Calculated properties

compound & symmetry & case & experiment & theory & remark & result \\
\hline
CsLiHgTe2 & I-4m2 & - & - & DFT (PBEsol) & - & V/N 33 Å³/atom \\
TaN & P-62m & -0.8% biaxial strain in the (0001) plane & unstrained TaN (P-62m): volume = 11.34 Å³/atom (diffraction) & PET-OMat-S (machine-learned potential) & - & V/N 11 Å³/atom \\
Al4NiZn3 & P4/mmm & - & - & HSE06 hybrid DFT & - & electronic density of states near the Fermi level (within about 0.2 eV) 0.305 states/eV per atom \\
CuGaC4N4 & P-43m & -0.75% uniaxial strain along [111] & - & HSE06 hybrid DFT & - & calculated band gap Eg 4.7 eV \\
tantalum monoarsenide (TaAs) & I41md & +0.5% uniaxial deformation along [001] & - & SOGGA11 & - & strain energy 0.216 meV/atom; applied uniaxial stress (σ > 0 for tension) 0.932 GPa \\
V2HfWS8 & Pmm2 & - & - & HSE06+D3(BJ) & - & calculated band gap Eg 0.0 eV \\
nickel tungsten oxide (NiWO4) & P2/c & +3% biaxial strain in (100), no Poisson relaxation & NiWO4 (P2/c): ordered moment = 2.25 μB (for Ni, by neutron diffraction, on a single crystal) & r²SCAN+rVV10 & not the ground state & maximum site-projected spin moment 1.715 μB \\
Fr2MoOI5 & I4mm & -1.5% uniaxial deformation along [110] & - & HSE06 hybrid DFT & not the ground state; without LO-TO splitting & maximum zone-center phonon frequency (no LO-TO splitting) 1027 cm^-1 \\
TaRu3Al2 & Cmmm & - & - & DFT-LDA & - & electronic density of states near the Fermi level (within about 0.2 eV) 0.357 states/eV per atom \\
Rb2SrIn & P4/mmm & - & - & DFT (PBEsol) & - & Drude plasma energy ħω_p averaged over directions 3.492 eV; bare in-plane plasma frequency ωp,ab 3.629 eV; free-carrier plasma energy in the c direction 3.201 eV; direction-averaged resistivity scaling figure of merit (ρ0λ) 18.51 10⁻¹⁶ Ω m²; resistivity–mean free path product in the basal plane 16.93 10⁻¹⁶ Ω m²; (ρλ)_c 22.76 10⁻¹⁶ Ω m² \\
delafossite copper(I) gallium oxide & - & +1% biaxial strain in (10-10), no Poisson relaxation & - & DFT-LDA & - & lowest ω_opt(Γ) (< 0 if imaginary) 124.2 cm^-1 \\
CsRbV2N4 & F-43m & uniaxial strain ∥ [110]: +2%, transverse dimensions constant & - & AM05 & - & calculated band gap Eg 0.5 eV \\
Mo2IrNi & Pmmm & - & - & r2SCAN meta-GGA & without LO-TO splitting & maximum zone-center phonon frequency (no LO-TO splitting) 250 cm^-1 \\
Li2PdAl & F-43m & - & volume = 13.72 Å³/atom (diffraction) & HSE06 hybrid DFT & - & V/N 14 Å³/atom \\
ordered Sr0.5Ca1.5Ga & P4mm & - & - & PET-MAD-S 1.6 (machine-learned potential) & - & lowest ω_opt(Γ) (< 0 if imaginary) 45.44 cm^-1 \\
MoCu5 & Cmmm & - & - & r2SCAN meta-GGA & - & theoretical density 9.331 g/cm³; mean nearest-neighbour distance 2.496 angstrom; cell length a 4.240 angstrom; b 8.191 angstrom; c lattice constant 4.240 angstrom; average nearest-neighbor distance at the 12-coordinate Cu site 2.634 angstrom \\
Mg4SnSSe4 & R3m & - & - & PET-MAD-S 1.6 (machine-learned potential) & - & heat of formation -1.3 eV/atom \\
Y3RhAl3Ge2 & P-62m & - & - & HSE06 hybrid DFT & doubtful: it includes the strain energy of another functional's geometry & heat of formation -1.0 eV/atom \\
Ag7TaO6 & R3 & - & - & OFR2 & - & harmonic average of the effective mass of holes over crystal directions 1.656 m0 \\
B19 TiPt & Pmma & +3% uniaxial strain along [001] & - & HSE06 hybrid DFT & without LO-TO splitting & maximum zone-center phonon frequency (no LO-TO splitting) 263 cm^-1 \\
Co4Al3Si & P4/mmm & - & - & DFT (PBEsol) & - & lowest ω_opt(Γ) (< 0 if imaginary) 126.9 cm^-1 \\
rubidium iodate (RbIO3) & R3m & cell parameters taken from KIO3 & - & r2SCAN meta-GGA & - & static εr 7 \\
CdZn3S3Te & P3m1 & - & - & DFT (PBEsol) & - & VRH shear modulus G 22.34 GPa; modulus of elasticity (Hill average) 59.87 GPa; elastic modulus C11 92.41 GPa; elastic modulus C12 46.60 GPa; elastic modulus C13 40.07 GPa; elastic modulus C33 127.3 GPa \\
CsAgS & P-6m2 & - & - & HSE06 hybrid DFT & - & calculated direct gap Eg,dir 1.562 eV \\